Q: What does DFT (r2SCAN) give for NiCo3Si4 in R3, no. 146?
A: The average volume per atom is 10.6 Å³/atom.

Q: What does WC give for CsAuICl in Cm, no. 8?
A: The average volume per atom is 55.6 Å³/atom.

Task: estimate the hybrid DFT (HSE06) result for Eu2O2S in P-3m1, no. 164.
Answer: average volume per atom 17.3 Å³/atom

Task: estimate the DFT (PBEsol) result for Fr2NaAlF6 in Fm-3m, no. 225.
Answer: average volume per atom 16.5 Å³/atom

Q: What does hybrid DFT (HSE06) give for Mg2Zn3HgO6 in C2, no. 5?
A: The average volume per atom is 10.4 Å³/atom.

Task: estimate the DFT (PBEsol) result for In2AlP2As in Cm, no. 8 (at 0.5 GPa).
Answer: average volume per atom 24.3 Å³/atom

Q: What does DFT (r2SCAN) give for CaSn2Se2S in Amm2, no. 38?
A: The average volume per atom is 26.2 Å³/atom.

Q: What does r2SCAN+D3(BJ)-ATM give for Ta5V in P4/mmm, no. 123 (uniaxially strained by +3% along [110])?
A: The average volume per atom is 17.3 Å³/atom.

Task: estimate the r2SCAN+D3(BJ) result for hexagonal Sb2Te in P-3m1 (+2% biaxial strain in the (0001) plane).
Answer: average volume per atom 32.2 Å³/atom

Task: estimate the SOGGA result for Ta3Ru4Al in Cmmm, no. 65.
Answer: average volume per atom 14.8 Å³/atom

Q: What does optPBE-vdW give for Co4P4SeS3 in R3, no. 146?
A: The average volume per atom is 13.9 Å³/atom.

Q: What does DFT (r2SCAN) give for L10 PtMn?
A: The average volume per atom is 14.8 Å³/atom.
Measurements on it find a volume of 13.79 Å³/atom (diffraction).

Task: estimate the DFT (LDA) result for Heusler HfPd2Sn in Fm-3m, no. 225 (-0.8% equibiaxial strain in (001)).
Answer: average volume per atom 16.9 Å³/atom

Task: estimate the DFT (r2SCAN) result for AlBNP in P3m1, no. 156 (at 10 GPa).
Answer: average volume per atom 10.9 Å³/atom

Q: What does DFT (PBEsol) give for CaCuC2 in Amm2, no. 38?
A: The average volume per atom is 12.7 Å³/atom.

Q: What does hybrid DFT (HSE06) give for L12 Ni3Co in Pm-3m (+1.6% biaxial strain in the (001) plane) (remark: doubtful: the cells may be in different spin or electronic states, so their differences needn't come from the stated change)?
A: The average volume per atom is 11.1 Å³/atom.

Q: What does DFT (PBEsol) give for Cd4BeTe5 in R3m?
A: The average volume per atom is 31.7 Å³/atom.

Task: estimate the r2SCAN+rVV10 result for TaZnGa2 in P4/mmm, no. 123.
Answer: average volume per atom 15.1 Å³/atom

Task: estimate the DFT (r2SCAN) result for Cd3SSe2 in P3m1.
Answer: average volume per atom 27.7 Å³/atom

Q: What does SevenNet-0 (machine-learned potential) give for KScHf2O6 in Imm2, no. 44?
A: The average volume per atom is 12.9 Å³/atom.

Task: estimate the PET-MAD-S 1.6 (machine-learned potential) result for Nb3VW2 in P3m1.
Answer: average volume per atom 16.6 Å³/atom

Task: estimate the PET-OMat-S (machine-learned potential) result for NbPd2 in Immm (at 4 GPa).
Answer: average volume per atom 15.6 Å³/atom

Q: What does DFT (LDA) give for ScPb in P2_1/m, no. 11?
A: The average volume per atom is 23.8 Å³/atom.

Task: estimate the DFT (PBEsol) result for ZnTl2SnSb4 in I-42m, no. 121.
Answer: average volume per atom 33.8 Å³/atom